Simulation summary

wurtzite indium phosphide, (10-10) biaxial strain, ε = -1.5% by PET-OMAD-S (machine-learned potential) → volume 25.0 Å³ per atom [experiment: unstrained InP (F-43m): volume 25.41 Å³/atom (diffraction)]
vacancy-ordered double perovskite Cs2PtCl6 [Fm-3m], at 4 GPa by PET-OMat-S (machine-learned potential) → volume 26.3 Å³ per atom [experiment: Cs2PtCl6 (Fm-3m) at ambient pressure: volume 29.41 Å³/atom (diffraction)]
Sc2Zr2FeRuCo2 [I4mm], +2.4% biaxial strain in the (001) plane by HSE06 hybrid DFT → volume 16.4 Å³ per atom
VInF3 [Pm-3m, No. 221], (111) biaxial strain, ε = -3% by PBE0 → volume 14.5 Å³ per atom
LaScIn2O6 [R-3, No. 148] by SevenNet-l3i5+D3(BJ) (machine-learned potential) → volume 15.2 Å³ per atom
inverse spinel iron(II,III) oxide, under uniaxial strain of +1.5% in the [001] direction by DFT (PBEsol) (remark: doubtful) → volume 9.3 Å³ per atom [experiment: unstrained Fe3O4 (Fd-3m): volume 10.50 Å³/atom (diffraction)]
BaRhAg2 [R-3m] by HSE03+SOC → volume 25.7 Å³ per atom
molybdenum monoarsenide (MoAs) [P4/nmm, No. 129] by r2SCAN meta-GGA → volume 15.6 Å³ per atom
Ga2SbS4 [I4/m], +2.4% biaxial strain in the (001) plane by HSE06 hybrid DFT → volume 25.5 Å³ per atom
RhSn2 [I4/mcm] by HSE06 hybrid DFT → volume 19.4 Å³ per atom [experiment: volume 19.25 Å³/atom (diffraction)]
beta-AlCo by HSE06 hybrid DFT (remark: doubtful) → volume 11.1 Å³ per atom
Ti2TaMo3 [Cmm2, No. 35] by r2SCAN meta-GGA → volume 16.2 Å³ per atom